Simulation summary

Within HSE06 hybrid DFT, BiCu₃S₃ in P2₁2₁2₁, No. 19 is found to have a HSE06 maximum zone-center phonon frequency without the non-analytical term correction of 340 cm⁻¹, a HSE06 Raman efficiency of the most intense line between 150 and 450 cm⁻¹ of 4976.2 10⁻⁹ per cm and steradian, a HSE06 Raman efficiency summed over all non-longitudinal modes between 150 and 450 cm⁻¹ of 8893.3 10⁻⁹ per cm and steradian, an integrated intensity of the strongest Raman peak between 150 and 450 cm⁻¹ relative to the whole spectrum (HSE06) of 42 % and a Raman shift of the strongest line from 150 to 450 cm⁻¹ calculated with HSE06 of 314 cm⁻¹. Experiment gives BiCu3S3 (P212121) a highest zone-centre phonon of 331 cm⁻¹ (film, Raman). The (1 1 -1) facet of Cs₂RbTe₃ in C2/m, No. 12 was studied in r2SCAN meta-GGA, where its surface formation energy equals 0.14 J m-2. Within HSE06 hybrid DFT, AgS₂ in Pa-3, No. 205 is found to have an average volume per atom of 20.0 A^3/atom. Within r2SCAN meta-GGA, the (111) surface of Sr2Cu5Al5 in Cmmm is found to have a surface formation energy of 1.17 J m-2. Within HSE06 hybrid DFT, orthorhombic LuAlO₃ is found to have a calculated smallest valence-to-conduction band separation at the same k-point of 7.76 eV and a calculated band gap in the presence of spin-orbit coupling of 7.72 eV. The (2 0 3) facet of In₅SnSb₃Te in P1, No. 1 was studied in r2SCAN meta-GGA, where its surface formation energy equals 0.43 J m-2. Tl₂Se in P31m, No. 157 was studied in HSE06+D3, where its total magnetic moment per atom equals 0.00 μB/atom. Within r2SCAN+rVV10, the (2 2 -1) facet of Ag₂TeI₄ in C2/m, No. 12 is found to have a surface formation energy of 0.15 J m-2.